Calculated properties

Formula & Symmetry & Method & Result & measured \\
\hline
BAs & P4$_{2}$/mnm, No. 136 & HSE06 hybrid DFT & theoretical minimum vertical gap between the valence and conduction bands 1.83 eV; theoretical band gap in the presence of spin-orbit coupling 1.26 eV & BAs (cubic, F-43m): band gap = 1.81 eV; BAs (zinc blende, F-43m): smallest direct gap = 4.12 eV (300 K, spectroscopic ellipsometry) \\
LaIr4Ge3P9 & R3 & HSE06 hybrid DFT & theoretical minimum vertical gap between the valence and conduction bands 0.46 eV & - \\
Zr$_{4}$O$_{7}$(O$_{2}$) & P1, No. 1 & DD-r²SCANH with spin-orbit coupling & minimum direct energy gap less the fundamental gap with the dielectric-dependent hybrid DD-r²SCANH 0.05 eV & - \\
Ag$_{2}$ZnO$_{2}$ & C2/c, No. 15 & r2SCAN meta-GGA & heat of formation -0.65 eV per atom & - \\